First-principles data

When EuPdGe3 (I4mm) is calculated with GGA-PBEsol, the E_form is -0.67 eV per atom.

When CdGa2O4 (Fd-3m, cubic) (same cell size and shape as ZnGa2O4) is calculated with HSE, the calculated energy gap is 4.05 eV. As measured, unstrained CdGa2O4 (Fd-3m) has a band gap of 3.5 eV (powder, diffuse reflectance).

When Ca5B3O9F (Cm, monoclinic) is calculated with CHGNet 0.3.0 (machine-learned potential), the volume is 13.0 A^3/atom. Experimentally, it has a volume of 12.59 Å³/atom (diffraction).

When ZrNbMo2Ge2 (P4mm) is calculated with HSE (remark: doubtful: the cell is unstable against strain in DFT), the elastic constant C11 is 225.0 GPa, the elastic constant C12 is 250.7 GPa, the elastic constant C13 is 110.1 GPa, the elastic constant C33 is 386.4 GPa and the elastic constant C44 is 88.25 GPa.